Simulation summary

compound & space group & system & functional & remark & result & experimental value \\
\hline
TiNiAl₂ intermetallic & P3m1, no. 156 & (112̄0) slab, film thickness 5.6 Å & HSE06 hybrid DFT & - & work function φ 3.74 eV & - \\
Pb₂HfRuO₆ (lead hafnium ruthenium oxide) & I4/m, no. 87 & (100) slab, film thickness 11.3 Å & r2SCAN meta-GGA & doubtful: the cell may not be fully relaxed & work function φ 4.59 eV & - \\
silver mercuric iodide (Ag₂HgI₄) & I4̄2m, no. 121 & - & HSE06 hybrid DFT & - & calculated maximum bandgap in the neighbourhood of the Fermi energy 2.355 eV; calculated energy gap between occupied and unoccupied states 2.355 eV & Ag2HgI4 (I-4): band gap 2.45 eV (nanostructure, diffuse reflectance) \\
SrCuBi intermetallic & P6₃/mmc, no. 194 & cadmium incorporated on the copper sublattice (Cd_Cu), 1 in every 8 substituted & r2SCAN meta-GGA & - & substitutional energy 0.51 eV & - \\